Simulation summary

Task: estimate the r2SCAN meta-GGA result for the (100) intermetallic Fe$_{5}$Ga surface [No. 12] (t$_{film}$ = 3.4 Å) (remark: doubtful).
Answer: degree of spin polarisation around E$_{F}$ -42.36 %

Q: What does GGA-PBEsol give for the (110) intermetallic MnNi$_{2}$Zn surface [No. 225] (t$_{film}$ = 8.0 Å) (remark: doubtful)?
A: The degree of spin polarisation around E$_{F}$ is -26.20 %.

Task: estimate the GGA-PBEsol result for manganese oxide (MnO) [No. 189] (remark: doubtful).
Answer: degree of spin polarisation around E$_{F}$ 62.87 %

Q: What does GGA-PBEsol give for the (001) intermetallic Mn$_{2}$Fe$_{5}$ surface [No. 2] (t$_{film}$ = 12.3 Å) (remark: doubtful)?
A: The degree of spin polarisation around E$_{F}$ is 32.43 %.

Q: What does GGA-PBEsol give for the (100) intermetallic SrCo$_{2}$Ga$_{2}$ surface [No. 139] (t$_{film}$ = 6.2 Å) (remark: doubtful)?
A: The degree of spin polarisation around E$_{F}$ is -55.02 %.

Q: What does GGA-PBEsol give for potassium praseodymium telluride (KPrTe$_{4}$) [No. 125] (remark: doubtful: differences from other cells or methods may come from unequal k-meshes, smearings or other settings)?
A: The degree of spin polarisation around E$_{F}$ is 90.86 %.

Task: estimate the r2SCAN meta-GGA result for Sr2MnFeO6 [P4/mmm] (remark: doubtful).
Answer: degree of spin polarisation around E$_{F}$ 40.27 %

Q: What does GGA-PBEsol give for a (100) slab of ErFe2B2 [I4/mmm, tetragonal] (3.6 Å thin film)?
A: The degree of spin polarisation around E$_{F}$ is -77.80 % and the largest local magnetic moment (spin contribution) is 2.451 Bohr magnetons.

Task: estimate the r2SCAN meta-GGA result for magnesium vanadium oxide (MgV$_{2}$O$_{4}$) [No. 141] (remark: not the ground state).
Answer: degree of spin polarisation around E$_{F}$ 99.54 % and largest local magnetic moment (spin contribution) 1.647 Bohr magnetons
Measurements on MgV2O4 (I41/amd) find an ordered moment of 0.7 μB (for V, neutron diffraction).

Task: estimate the HSEsol result for the (100) intermetallic Mn$_{2}$Hg$_{5}$ surface [No. 127] (t$_{film}$ = 4.9 Å) (remark: doubtful).
Answer: degree of spin polarisation around E$_{F}$ -27.49 %

Q: What does HSE06 hybrid DFT give for a (100) slab of yttrium iron silicide (YFe$_{4}$Si$_{2}$) [No. 136] (t$_{film}$ = 3.5 Å) (remark: doubtful)?
A: The degree of spin polarisation around E$_{F}$ is -34.84 %.

Task: estimate the GGA-PBEsol result for a neutral ytterbium vacancy in cubic Laves phase YbFe$_{2}$ (24 atoms/cell).
Answer: degree of spin polarisation around E$_{F}$ -42.20 %, net μ$_{spin}$ per cell 28.32 Bohr magnetons and largest local magnetic moment (spin contribution) 1.776 Bohr magnetons

Q: What does DFT-LDA give for barium rhodium fluoride (BaRhF$_{6}$) [No. 166] (remark: doubtful: the smearing may have much effect on the result)?
A: The degree of spin polarisation around E$_{F}$ is -42.03 % and the largest local magnetic moment (spin contribution) is 0.583 Bohr magnetons.

Task: estimate the r2SCAN meta-GGA result for the (110) surface of Fe5Pt4Ni [Pmmm] (4.3 Å film) (remark: doubtful).
Answer: degree of spin polarisation around E$_{F}$ -65.55 %

Task: estimate the GGA-PBEsol result for a (100)-oriented film of strontium copper oxide (SrCuO$_{2}$) (around 9 angstroms thick, outermost copper swapped out for zinc) (remark: doubtful).
Answer: degree of spin polarisation around E$_{F}$ 7.11 %

Q: What does r2SCAN meta-GGA give for sulfur on the oxygen site (next to 6 Mg) in magnesium manganese iron oxide (Mg$_{6}$MnFeO$_{8}$) [No. 123] (on 1 of 16 sublattice sites)?
A: The degree of spin polarisation around E$_{F}$ is 100 %, the net μ$_{spin}$ per cell is 2 Bohr magnetons and the largest local magnetic moment (spin contribution) is 4.332 Bohr magnetons.